SrAl2H2 (P-3m1): calculated and measured properties

Volume: lab: 16.75 Å³/atom (diffraction) | calculated: PET-OMAD-S (machine-learned potential) 15.96 Å³/atom; PET-MAD-S 1.6 (machine-learned potential) 16.72 Å³/atom; HSEsol 16.15 Å³/atom; r2SCAN 16.88 Å³/atom; r²SCAN+rVV10 16.67 Å³/atom; LDA 15.38 Å³/atom; PET-OMat-S (machine-learned potential) 16.67 Å³/atom; r²SCAN-L 16.59 Å³/atom; PBEsol 15.97 Å³/atom; HSE06 16.69 Å³/atom
Lattice constant a: lab: 4.525 Å (diffraction); 4.528 Å | calculated: PBEsol 4.505 Å
Lattice constant c: lab: 4.721 Å; 4.721 Å (diffraction) | calculated: PBEsol 4.542 Å